| Formula | Symmetry | Case | Functional | Remark | Result | experimental value |
|---|---|---|---|---|---|---|
| KI | Fm-3m | - | GGA-PBEsol | - | C33 29.7 GPa; C44 3.5 GPa; C66 3.5 GPa | C44 3.7 GPa (cubic, single crystal, 298 K) |
| rocksalt YbP | - | - | revPBE | - | Yb spin moment 0.00 μ_B | ordered moment 0.79 μB (for Yb) |
| NbFeSb | F-43m | - | rVV10 | - | mean atomic volume 18.0 Å^3/atom | - |
| Nd3Ni13B2 | P6/mmm, no. 191 | - | r2SCANh | - | mean atomic volume 13.1 Å^3/atom | volume 13.14 Å³/atom (diffraction) |
| HfAu3 | Pmmn | - | rVV10 | - | length of lattice vector a 4.890 Å; b 6.172 Å; c-axis length 4.999 Å | - |
| CeB4 | P4/mbm, no. 127 | - | vdW-DF3-opt2 | - | Ce spin moment 0.00 μ_B | - |
| D024 HfPd3 | - | - | PET-OMat (a learned potential that was trained on PBE), at its own relaxed structure and not DFT's | - | ΔHf -0.87 eV atom⁻¹ | formation enthalpy -354 kJ/mol |
| Ti2CS | P63/mmc, no. 194 | - | vdW-DF3-opt2 | - | bulk modulus 190 GPa | bulk modulus 140 GPa (hexagonal MAX phase, polycrystal, 298 K, sound velocities) |
| fcc Ca | Fm-3m | - | BLYP | - | longitudinal elastic wave velocity 3.87 km s⁻¹; vT 1.97 km s⁻¹; T_Debye 186 K | longitudinal speed of sound 4180 m/s, or 4.18 km/s (fcc (A1), 348 K), transverse speed of sound 2210 m/s (α (Cu type, fcc)), Debye temperature 230 K (fcc, 298 K, calorimetric) |
| CdSb | Pbca, no. 61 | - | B3LYP | - | mean atomic volume 31.4 Å^3/atom | volume 28.46 Å³/atom (diffraction) |
| Ti3GeC2 | P63/mmc, no. 194 | - | r2SCAN+D4 | - | C33 357 GPa; C44 143 GPa; C66 142 GPa | - |
| Hg3AsS4Cl | P63mc, no. 186 | - | B3LYP | it relaxed far from the starting structure | mean atomic volume 30.0 Å^3/atom | - |
| B20 CoSi | P213 | - | GGA-PBEsol | - | magnetic moment 0.00 Bohr magnetons per atom | - |
| cubic Hf3N4 | I-43d | - | optB88-vdW | - | length of lattice vector a 6.718 Å | a = 6.702 Å (powder) |
| NH4Cl | P-43m, no. 215 | - | rev-vdW-DF2 | - | ΔHf -0.64 eV atom⁻¹ | NH4Cl (sal ammoniac, Pm-3m): formation enthalpy -75.15 kcal/mol |
| LaPO4 | P21/c, no. 14 | - | r2SCAN+D3 | - | mean atomic volume 12.7 Å^3/atom | volume 12.66 Å³/atom (diffraction) |
| B2 YRh | Pm-3m, no. 221 | - | r²SCAN | - | cohesive energy E_coh 5.65 eV atom⁻¹ | - |
| tetragonal FeTe | P4/nmm, no. 129 | - | r²SCAN | - | ΔHf -0.13 eV atom⁻¹ | - |
| alpha-MoSi2 | I4/mmm | - | revPBE | - | mean atomic volume 13.7 Å^3/atom | volume 13.42 Å³/atom (diffraction) |
| monoclinic EuPO4 | - | - | optB86b-vdW | - | ΔHf -2.88 eV atom⁻¹ | formation enthalpy -1870 kJ/mol (powder, 298 K, oxide melt solution calorimetry) |
| Ni2SiO4 | Fd-3m | - | LAK | - | bulk modulus 213 GPa | bulk modulus 223 GPa (spinel) |
| Li2WO3(TeO3) | P21/c, no. 14 | - | PBE+U | - | ΔHf -2.05 eV atom⁻¹ | - |
| K2Te | Fm-3m | on the r2SCAN+rVV10 structure | LC-ωPBE | - | calculated minimum direct band gap 7.50 eV | - |
| demicheleite-(Br) (BiSBr) | Pnma, no. 62 | - | GGA-PBEsol | - | length of lattice vector a 8.120 Å; b 4.024 Å; c-axis length 9.842 Å | a = 8.02, b = 4.01, c = 9.7 Å (diffraction, on the paper's own axes) |
| cubic CsPbCl3 | - | r2SCAN+rVV10 optimized structure | G0W0@r2SCAN | - | calculated minimum direct band gap 3.84 eV | - |
| BeTe | F-43m, no. 216 | - | revTPSS | - | mean atomic volume 22.6 Å^3/atom | - |
| TiBr4 | Pa-3, no. 205 | - | revPBE | it relaxed far from the starting structure | ΔHf -1.31 eV atom⁻¹ | formation enthalpy -616.5 kJ/mol (powder, 298.15 K, calorimetry of the direct reaction of titanium with bromine) |
| perovskite KZnF3 | Pm-3m | - | revPBE | - | C33 98.4 GPa; C44 31.0 GPa; C66 31.0 GPa | C44 38.1 GPa |
| bromargyrite (AgBr) | - | - | PBE0 | - | calculated minimum direct band gap 4.36 eV | AgBr (phase not stated): smallest direct gap 4.44 eV (4.2 K, exciton peak plus binding energy, optical absorption) |
| Nd3Te4 | I-43d | - | GGA-PBEsol | - | mean atomic volume 29.5 Å^3/atom | volume 29.95 Å³/atom (diffraction) |
| alpha-Zr | - | - | revPBE | - | rigidity modulus μ of the isotropic aggregate 35.9 GPa; isotropic modulus of elasticity E 95.1 GPa; effective isotropic Poisson ratio 0.325; C11 143 GPa; C12 59.9 GPa; C13 62.7 GPa | shear modulus 36.8 GPa, Young's modulus 90 GPa, Poisson's ratio 0.34 (polycrystal, crystal bar), C11 143.4 GPa (single crystal, ultrasonic), C12 72.8 GPa (hcp, single crystal, 298 K), C13 65.3 GPa (single crystal, ultrasonic) |
| B2 ScAl | Pm-3m, no. 221 | - | BLYP | - | length of lattice vector a 3.414 Å | a = 3.388 Å |